| Compound | Symmetry | Theory | Result | measured |
|---|---|---|---|---|
| Mn2Pd6B | P4/mmm | r2SCAN meta-GGA | states at the Fermi level 0.20 per eV per atom | - |
| monoclinic CsRbTiS3 | #12 | r2SCAN+rVV10 | bulk modulus 20 GPa | - |
| orthorhombic Cs2MgSn3Se8 | #19 | r2SCAN+rVV10 | volume 33.2 Å³ per atom | volume 33.29 Å³/atom (293 K, diffraction) |
| Ba2SrTc2N6 | C2/m | r2SCAN shifted to the HSE06 gap | onset of direct absorption at 1 per μm 2.89 eV; calculated onset above band gap 0.21 eV; onset of direct absorption at 10 per μm 3.49 eV; direct absorption at 589 nm 0.00 per μm; efficiency of an ideal solar cell 0.5 μm thick by direct absorption 5.5 % | - |
| cubic Sr2HfTaO6 | #225 | r2SCAN meta-GGA | volume 13.5 Å³ per atom | - |
| Ba2YPd4Sn3 | P-4m2 | r2SCAN meta-GGA | electrons per atom (filled shells, Ba 5p) 6.0; band centre from the Fermi level (filled shells, Ba 5p) -13.59 eV; electrons per atom (filled shells, Y 4d) 2.0; band centre from the Fermi level (filled shells, Y 4d) -2.29 eV; electrons per atom (filled shells, Pd 4d) 9.4; band centre from the Fermi level (filled shells, Pd 4d) -3.15 eV | - |
| Ca3Mn4Si4 | I-43m | r2SCAN meta-GGA | quadrupole coupling size (Mn) 28.6 MHz; highest NQR line (Mn) 7.68 MHz; field gradient Vzz (Si) -3.56 ×10²¹ V/m²; field gradient's asymmetry (Si) 0.36 | - |
| triclinic C6H8O6U | #2 | r2SCAN+rVV10 | electrons per atom (filled shells, U 6d) 1.7; band centre from the valence band top (filled shells, U 6d) -3.15 eV; electrons per atom (filled shells, U 5f) 2.6; band centre from the valence band top (filled shells, U 5f) -1.25 eV; electrons per atom (filled shells, H 1s) 0.7; band centre from the valence band top (filled shells, H 1s) -3.61 eV | - |
| K3Mn2O8 | R-3m | r2SCAN+U | log moment slope with log volume 0.11; hydrostatic bulk modulus 32.2 GPa | - |
| La2NiGaO6 | P21/c | r2SCAN+U | electron density of states mass 2.4 m_e; effective density of conduction states at 300 K 9.2e+19 per cm³; distance to the next conduction band of its spin 0.00 eV; distance to the conduction bottom of the other spin 1.55 eV; hole mass 1.0 m_e; hole density of states mass 0.82 m_e | - |
| tetragonal Fe2Pt9Cu | #123 | r2SCAN + SOC | magnetic anisotropy constant -1.02 MJ/m³; magnetic anisotropy energy -0.56 meV per magnetic atom; spin magnetisation 0.63 T | - |
| orthorhombic La6IrZn5 | #65 | r2SCAN meta-GGA | calculated band gap 0.00 eV | - |
| trigonal Bi3TeBr7 | #156 | r2SCAN+rVV10 | mean Bader charge (Bi) 1.34 e; mean Bader charge (Te) -0.38 e; mean Bader charge (Br) -0.52 e | - |
| thortveitite (Sc2Si2O7) | C2/m | r2SCAN meta-GGA | electrons per atom (filled shells, Sc 3d) 1.1; band centre from the valence band top (filled shells, Sc 3d) -2.73 eV; electrons per atom (filled shells, Si 3p) 0.9; band centre from the valence band top (filled shells, Si 3p) -4.09 eV; electrons per atom (filled shells, O 2p) 5.1; band centre from the valence band top (filled shells, O 2p) -2.36 eV | - |
| orthorhombic Sc4Sb3As | #65 | HSE06 hybrid DFT | calculated band gap with spin-orbit coupling 0.00 eV | - |
| trigonal InV2Cl6 | #162 | r2SCAN+U+rVV10 | nearest neighbours (V–Cl) 2.47 Å; nearest neighbours (In–Cl) 2.82 Å | - |
| monoclinic BaYAgS3 | #12 | r2SCAN+rVV10 | hole mass (along b) 0.38 m_e; hole mass (along c) 0.73 m_e; hole mass (normal to the bc plane) 20 m_e | - |
| orthorhombic Ba2Ga6O11 | #58 | r2SCAN meta-GGA | mean Bader charge (Ba) 1.64 e; mean Bader charge (Ga) 1.94 e; mean Bader charge (O) -1.36 e | - |
| tetragonal UCo4B4 | #137 | r2SCAN meta-GGA | unscreened plasma energy of free electrons 1.83 eV; least unscreened plasma energy over polarisations 1.43 eV; lowest plasmon 18.80 eV; sunlight absorbed by an opaque piece 45 %; daylight through a 10 nm film 19 %; width of hyperbolic range 0.00 eV | - |
| triclinic NbH10C4OS2Cl3 | #1 | r2SCAN+rVV10 | formation energy -0.59 eV per atom | - |
| monoclinic Zr2PdSb | #11 | r2SCAN meta-GGA | plasma frequency 2.81 eV; rms Fermi velocity 3.13 ×10⁵ m/s; resistivity times mean free path 21.0 ×10⁻¹⁶ Ω m²; lowest plasma frequency 2.18 eV; highest plasma frequency 3.52 eV; resistivity times mean free path along best axis 14.4 ×10⁻¹⁶ Ω m² | - |
| cubic PtZn4 | #229 | r2SCAN meta-GGA | volume 18.7 Å³ per atom | - |
| rhombohedral Nb3Si(PO4)6 | #146 | r2SCAN meta-GGA | electrons per atom (filled shells, Nb 4d) 2.4; band centre from the valence band top (filled shells, Nb 4d) -7.19 eV; electrons per atom (filled shells, Si 3p) 0.7; band centre from the valence band top (filled shells, Si 3p) -9.95 eV; electrons per atom (filled shells, P 3p) 1.0; band centre from the valence band top (filled shells, P 3p) -8.71 eV | - |
| monoclinic Hf2TaTe6 | #12 | r2SCAN+rVV10 | electrons per atom (filled shells, Hf 5d) 2.9; electrons per atom (filled shells, Ta 5d) 3.9; band centre from the Fermi level (filled shells, Ta 5d) -2.99 eV; electrons per atom (filled shells, Te 5s) 1.8; band centre from the Fermi level (filled shells, Te 5s) -11.45 eV; electrons per atom (filled shells, Te 5p) 4.3 | - |
| tetragonal PdCrTaO6 | #102 | r2SCAN+U | field gradient Vzz (Cr) -1.30 ×10²¹ V/m²; field gradient's asymmetry (Cr) 0.94; quadrupole coupling size (Cr) 4.70 MHz; highest NQR line (Cr) 2.67 MHz; field gradient Vzz (Ta) -14.6 ×10²¹ V/m²; field gradient's asymmetry (Ta) 0.60 | - |
| triclinic C16H32Co3N6O16S2 | #2 | r2SCAN+rVV10 | formation energy -0.59 eV per atom | - |
| triclinic NiCo5O12 | #2 | r2SCAN+U+rVV10 | elastic constant (C11) 340 GPa; elastic constant (C12) 103 GPa; elastic constant (C13) 20.6 GPa; elastic constant (C22) 362 GPa; elastic constant (C23) 22.0 GPa; elastic constant (C33) 49.7 GPa | - |
| hexagonal La2OSeF2 | #176 | r2SCAN meta-GGA | field gradient Vzz (O) 0.86 ×10²¹ V/m²; field gradient's asymmetry (O) 0.31; quadrupole coupling size (O) 0.531 MHz; highest NQR line (O) 0.156 MHz; field gradient Vzz (Se) -3.97 ×10²¹ V/m²; field gradient's asymmetry (Se) 0.91 | - |
| monoclinic MgHgS2 | #8 | r2SCAN shifted to the HSE06 gap | refractive index at 589 nm (along b) 2.31; refractive index at 589 nm (at 31° from a) 2.45; refractive index at 589 nm (at 55° from c) 3.12 | - |
| tetragonal CoAl2 | #123 | r2SCAN meta-GGA | permittivity at 633 nm (ε1) 3.1; permittivity at 633 nm (ε2) 5.6 | - |
| tetragonal MnIr6Zn | #123 | r2SCAN meta-GGA | formation energy -0.10 eV per atom | - |
| hexagonal Y10OsAl3 | #194 | r2SCAN meta-GGA | field gradient Vzz (Al) -1.46 ×10²¹ V/m²; field gradient's asymmetry (Al) 0.79; quadrupole coupling size (Al) 5.17 MHz; highest NQR line (Al) 1.42 MHz | - |